Formula  Space group  Case  Functional  Result  observed
211 MAX phase Nb<sub>2</sub>AlC  -  -  RPBE  a 3.133 Å; c-axis length 14.018 Å  a = 3.107, c = 13.888 Å (polycrystal, aluminium-poor samples)
B1 LaS  -  -  HSEsol  G<sub>iso</sub> 43.8 GPa; isotropic modulus of elasticity E 114 GPa; isotropic transverse contraction ratio 0.298; stiffness matrix element C11 225 GPa; stiffness matrix element C12 27.9 GPa; stiffness matrix element C13 27.9 GPa  -
NiAs-type PtSn  -  -  RPBE  volume 21.3 Å³ per atom  volume 19.81 Å³/atom (diffraction)
KTaO<sub>3</sub>  #221  using the r²SCAN-relaxed structure  DFT-HSE06  calculated band gap E<sub>g</sub> 3.54 eV  band gap 3.5 eV (n-type)
orthorhombic LaFeO<sub>3</sub>  -  -  r2SCAN+U  volume 12.2 Å³ per atom  volume 12.14 Å³/atom (275 K, diffraction)
hexagonal MnPtGa  P63/mmc  -  B3LYP  E<sub>f</sub> -0.70 eV atom⁻¹  -
Mn7SiO12  I41/acd  -  r2SCAN+rVV10  E<sub>f</sub> -2.28 eV atom⁻¹  formation enthalpy -4260 kJ/mol (braunite, 298.15 K)
W  Im-3m  -  RPBE  volume 16.3 Å³ per atom  volume 15.85 Å³/atom (298 K, diffraction)
α-SnS  Pnma  -  r2SCAN0  volume 25.6 Å³ per atom  volume 24.31 Å³/atom (diffraction)
pyrochlore-type La<sub>2</sub>Zr<sub>2</sub>O<sub>7</sub>  -  -  RPBE  calculated band gap E<sub>g</sub> 4.09 eV  -
antiferroelectric KCN  -  -  PBE0  calculated band gap E<sub>g</sub> 7.76 eV  -
delta-MoN  #186  -  PBE+U  local spin moment on Mo 1.64 μ_B  -